Calculated properties

When trigonal BaLa2Te3 (#164) is calculated with r²SCAN+rVV10, the theoretical density is 6.07 g/cm^3, the formation energy ΔEcp relative to the most competing phases is 15 meV atom⁻¹, the E_coh per atom is 4.95 eV/atom and the density of states at the Fermi level is 0.47 per eV per atom.
When hexagonal Sc7TiB16 (#191) is calculated with r2SCAN meta-GGA, the enthalpy of formation is -0.93 eV/atom.
When orthorhombic Cu3Te2Se (#44) is calculated with r²SCAN+rVV10, the shear elastic modulus is 9 GPa and the Young's modulus E is 26 GPa.
We ran r2SCAN meta-GGA on orthorhombic Ho8Cr7MoO32 (#23) and found that its volume is 13.1 A^3/atom.
When tetragonal Sr4CdO5 (#87) is calculated with G0W0 with the Bethe-Salpeter equation (from r²SCAN) (remark: estimated for the indirect exciton, with the direct one at 3.98 eV), the calculated G0W0+BSE optical gap is 3.75 eV.
We ran r2SCAN meta-GGA on HoTaN2 (Pnma) and found that its elongation ratio of the Wulff shape is 1.08, its Wulff shape flatness is 1.23, its fractional area of the dominant set of symmetry-equivalent faces on the Wulff polyhedron is 39 %, its weighted surface energy γ̄ (Wulff shape) is 1.92 J m-2, its formation energy E_f of 5 nm NPs is -1.491 eV/atom and its sphericity Ψ of the equilibrium particle shape is 0.93.
When monoclinic Pb2CdTeO6 (#14) is calculated with r²SCAN+rVV10, the enthalpy of formation is -1.33 eV/atom.
When rhombohedral SrPb3S4 (#166) is calculated with optB86b-vdW, the enthalpy of formation is -1.02 eV/atom.
When orthorhombic Sr4FePtO8 (#65) is calculated with r2SCAN meta-GGA, the elongation ratio of the Wulff shape is 1.044, the Wulff shape flatness is 1.35, the fractional area of the dominant set of symmetry-equivalent faces on the Wulff polyhedron is 41 %, the weighted surface energy γ̄ (Wulff shape) is 0.93 J m-2 and the formation energy E_f of 5 nm NPs is -2.206 eV/atom.
When PbGe2As3 (C2/m) is calculated with optB86b-vdW, the energy barrier for interlayer sliding is 6.24 meV/Å^2 and the interlayer sliding barrier (at the harder gap if there are two) is 6.24 meV/Å^2.
When V6CoPd (P4/mmm) is calculated with r2SCAN meta-GGA, the shear elastic modulus is 58 GPa and the Young's modulus E is 156 GPa.
We ran r2SCAN meta-GGA on the (111) surface of Cu2Se3 (Fdd2) and found that its specific surface energy is 0.09 J m-2.
We ran r2SCAN meta-GGA on tetragonal KAu2Bi2 (#139) (without spin polarization) and found that its theoretical density is 9.55 g/cm^3, its E_coh per atom is 2.63 eV/atom and its density of states at the Fermi level is 0.355 per eV per atom.
We ran r2SCAN meta-GGA on triclinic SrAlSi5O2N7 (#1) and found that its shear elastic modulus is 75 GPa and its Young's modulus E is 193 GPa.
We ran r2SCAN meta-GGA on rhombohedral Sc3Zr2N4 (#166) and found that its compression modulus is 170 GPa.
We ran r²SCAN+rVV10 on a (320) slab of orthorhombic BaZnGeSe4 (#40) (remark: may be polar) and found that its specific surface energy is 0.53 J m-2.
We ran r2SCAN meta-GGA on a (331) slab of D03 FeCo3 and found that its specific surface energy is 2.62 J m-2.
When orthorhombic HfTaN3 (#62) (start: HSE06) is calculated with GW (G0W0@HSE06), the calculated energy gap is 0.62 eV.
When interstitial Ca in In3AlP4 (P-43m) is calculated with a hydrogen-like model (on r²SCAN's band mass) (remark: a hydrogen-like estimate), the donor ionisation energy (EC − ED) is 0.02 eV and the deepest defect transition level, from the nearer of the VBM and CBM is 0.06 eV.
When orthorhombic Sc6Au5Zn (#65) (pH: 7) is calculated with a Pourbaix diagram (r²SCAN, with tabulated energies of ions and oxides), the aqueous decomposition free energy ΔG_pbx at 1.23 V and pH 7 is 4.22 eV/atom, the atomic fraction lost to dissolution or gas evolution at pH 7 and 1.23 V (excluding O and H) is 8 % and the volume of oxygen-bearing solid decomposition products relative to the original volume at 1.23 V and pH 7 is 0.8.
We ran r²SCAN+rVV10 on trigonal CdZrTeO6 (#149) and found that its enthalpy of formation is -2.04 eV/atom.
When a (21-31) slab of Chevrel-phase Mo3S4 is calculated with r2SCAN meta-GGA, the E_vac − EF is 5.28 eV.
We ran r2SCAN meta-GGA on monoclinic Ta3Te4S2 (#12) and found that its net magnetization is 0.00 Bohr magnetons per atom.
When CsC2N5 (C2/c) is calculated with r2SCAN meta-GGA, the compression modulus is 15 GPa.
When cubic Mg3Hg12TiS16 (#217) is calculated with r²SCAN+rVV10 (remark: the magnetic order is undecided), the maximum magnetic moment on an individual atom is 1.07 μ_B, the magnetization is 0.02 T, the absolute value of the spin polarization at EF is 83 % and the energetic preference for ferromagnetism over the lowest-lying alternative ordering is 2 meV per magnetic atom.
We ran DFT (PBEsol) on orthorhombic ZrTaSi (#62) and found that its volume is 17.5 A^3/atom.
We ran BEEF-vdW, on RPBE's structures on the (10-10) surface of Zr2AlN (P63/mmc) and found that its ΔE_CO* (BEEF-vdW) is -1.61 eV.
When tetragonal Sc2Rh5CuB2 (#127) is calculated with r2SCAN meta-GGA, the theoretical density is 8.84 g/cm^3, the formation energy ΔEcp relative to the most competing phases is -31 meV atom⁻¹, the E_coh per atom is 5.93 eV/atom and the density of states at the Fermi level is 0.50 per eV per atom.
We ran the study of a defect (r²SCAN+rVV10, against HSE06's band edges) on Si-site Co in tetragonal ordered CdSn0.5Si0.5As2 (#82) and found that its defect formation energy for a midgap Fermi level, minimized over the allowed atomic chemical potentials is 1.98 eV.
We ran r2SCAN meta-GGA on Tc2P3 (C2/m) and found that its elongation ratio of the Wulff shape is 1.08, its Wulff shape flatness is 1.087, its fractional area of the dominant set of symmetry-equivalent faces on the Wulff polyhedron is 30 %, its weighted surface energy γ̄ (Wulff shape) is 1.36 J m-2, its formation energy E_f of 5 nm NPs is -0.438 eV/atom and its sphericity Ψ of the equilibrium particle shape is 0.92.
When triclinic Fe2Co13 (#2) is calculated with r2SCAN meta-GGA, the theoretical density is 8.87 g/cm^3, the formation energy ΔEcp relative to the most competing phases is 59 meV atom⁻¹, the E_coh per atom is 4.72 eV/atom and the density of states at the Fermi level is 0.66 per eV per atom.
When a (114) slab of alpha-MgPd3 (#139) is calculated with RPBE, the ΔE_ads of undissociated O2 at the RPBE level is -0.78 eV.